Calculated properties

- cubic potassium bromoplatinate: PBE (remark: without LO-TO splitting) maximum zone-center phonon frequency (no LO-TO splitting) 225 cm⁻¹; vs measured: highest zone-centre phonon = 251 cm⁻¹ (cubic, powder, infrared and INS)
- RbYOSe (Pmm2): MACE-MPA-0 (machine-learned potential) (remark: doubtful: it relaxed to a cell whose proportions differ from the given one's by over 8%; without LO-TO splitting) maximum zone-center phonon frequency (no LO-TO splitting) 391 cm⁻¹
- NbCoNiAl (P4mm): PET-OMat-S (machine-learned potential) (remark: without LO-TO splitting) maximum zone-center phonon frequency (no LO-TO splitting) 330 cm⁻¹
- alpha-cristobalite GeO2 (P41212): PBEsol (remark: without LO-TO splitting) maximum zone-center phonon frequency (no LO-TO splitting) 908 cm⁻¹; vs measured: GeO2 (rutile, P42/mnm): highest zone-centre phonon = 870 cm⁻¹ (single crystal, nonpolarized backscattering Raman)
- Ni3CuSn2 (P-6m2): MACE-MPA-0 (machine-learned potential) (remark: without LO-TO splitting) maximum zone-center phonon frequency (no LO-TO splitting) 230 cm⁻¹
- hexagonal diamond Si (P63/mmc), +4.5% biaxial strain in the (0001) plane: MACE-MPA-0 (machine-learned potential) (remark: without LO-TO splitting) maximum zone-center phonon frequency (no LO-TO splitting) 399 cm⁻¹; vs measured: unstrained Si (4-layer polytype, P63/mmc): highest zone-centre phonon = 516 cm⁻¹ (powder, Raman at room temperature)
- CaPbF4 (R-3m): PBE (remark: without LO-TO splitting) maximum zone-center phonon frequency (no LO-TO splitting) 307 cm⁻¹
- PbGe2SiSe5 (Cm): MACE-MPA-0 (machine-learned potential) (remark: without LO-TO splitting) maximum zone-center phonon frequency (no LO-TO splitting) 267 cm⁻¹